PBE run on WSe2, sheet finished: lattice parameter a = 3.304 Å, lattice constant b = 5.949 Å, mean nearest-neighbour (NN) spacing = 2.558 Å, thickness between the outermost atoms = 3.781 Å, minimum first-shell coordination distance d_min of W = 2.528 Å, longest W–neighbour distance in the first coordination sphere = 2.801 Å
rigid-ion Morse (force field) run on cubic perovskite barium zirconate, under biaxial strain of +1.5% in the (001) plane finished: cell volume per atom = 15 Å^3/atom [expt.: unstrained BaZrO3 (Pm-3m): volume = 14.73 Å³/atom (diffraction)]